DFT results

Q: What does GLLB-SC give for Sr2Ca2Sb2Se [I4/mmm] (lattice fixed to that of Ba2Ca2Sb2Se)?
A: The theoretical band gap is 2.34 eV.

Task: estimate the PBEsol result for Ta4MgC2As [P-6m2].
Answer: ΔEf -0.49 eV per atom

Q: What does HSE06 give for WNi [Pmma]?
A: The ΔEf is 0.20 eV per atom.

Q: What does r2SCAN+rVV10 give for FeI4 [I-42m]?
A: The density of states within about 0.2 eV of the Fermi energy is 0.783 states/eV per atom, the spin polarization near EF is 78.61 % and the max. atomic spin moment ms is 3.554 Bohr magnetons.

Q: What does PET-OMat-S (machine-learned potential) give for Cr5AlSi4 [P4/mmm]?
A: The incompressibility is 130 GPa.

Task: estimate the GW (G0W0@HSE06) result for Cs2SnF6 [Fm-3m].
Answer: theoretical minimum direct energy gap 10.63 eV

Q: What does rSCAN give for RuPd3Co2 [P3m1]?
A: The net magnetic moment μ is 0.36 Bohr magnetons per atom.

Q: What does r2SCAN give for Ni3CuAl6 [P3m1] (+0.75% [1-100]/[0001] shear strain)?
A: The nearest-neighbor distance averaged over all atoms is 2.408 Å, the minimum first-shell distance around Cu is 2.478 Å and the largest Cu–ligand distance in the first coordination shell is 2.731 Å.

Task: estimate the TM result for Hf2Pt2Co2ZnGa [P-4m2].
Answer: net magnetic moment μ 0.37 Bohr magnetons per atom

Task: estimate the PBEsol result for SiSn [P63mc].
Answer: lowest optical phonon frequency at Γ (imaginary shown as negative) 44.61 cm⁻¹

Task: estimate the r2SCAN+D3(BJ) result for CH6N4O4 [P2_1/c] (at 8 gigapascals).
Answer: electron effective mass 3.05 m₀

Q: What does r2SCAN give for La2Ni4Sb2CN [C2/m] ([010] axis strained by +1.5%, remaining dimensions unchanged)?
A: The density of states within about 0.2 eV of the Fermi energy is 0.686 states/eV per atom, the E_strain is 2.126 meV per atom and the uniaxial tensile stress (negative in compression) is 2.672 GPa.

Q: What does HSE06+D3 give for C2N4O4S3 [C2/c] (-2% biaxial strain in the (001) plane)?
A: The largest N–ligand distance in the first coordination shell is 1.563 Å and the lattice strain perpendicular to the (001) planes is 1.212 %.

Task: estimate the MACE-MPA-0 (machine-learned potential) result for CsRb2TcO4 [I-42m].
Answer: lowest optical phonon frequency at Γ (imaginary shown as negative) 39.04 cm⁻¹

Q: What does r2SCAN give for Sc6Co3AsP2 [C2] (at 10 gigapascals)?
A: The density of states within about 0.4 eV of the Fermi energy is 0.606 states/eV per atom.

Task: estimate the HSE06 result for K2PdH6 [Fm-3m].
Answer: volume per atom 15.3 Å³ per atom

Task: estimate the rev-vdW-DF2 result for NiPdSn2S6 [Cm].
Answer: volume per atom 22.7 Å³ per atom

Task: estimate the optB88-vdW result for Ta2W3C2N3 [Amm2] (biaxially strained by -4.5% in the (010) plane, cell otherwise fixed).
Answer: density of states within about 0.2 eV of the Fermi energy 0.181 states/eV per atom

Task: estimate the r2SCAN result for Hf4MnGa [P4/mcc].
Answer: density of states within about 0.4 eV of the Fermi energy 1.103 states/eV per atom

Task: estimate the PBEsol result for TaMo2 [Cmmm].
Answer: theoretical band gap 0.00 eV

Task: estimate the PBEsol result for Zr5MoSi4 [P4/m].
Answer: theoretical band gap 0.00 eV

Q: What does HSE06 give for B2AsBi [R3m] (uniaxial strain ∥ [11-20]: -1%)?
A: The theoretical minimum direct energy gap is 0.836 eV.

Q: What does PET-OMat-S+D3(BJ) (machine-learned potential) give for wurtzite InAs?
A: The volume per atom is 28.6 Å³ per atom.
As measured, InAs (F-43m) has a volume of 27.79 Å³/atom (diffraction).

Q: What does PBEsol give for Ti4NbCN4 [R3m]?
A: The ΔEf is -1.62 eV per atom.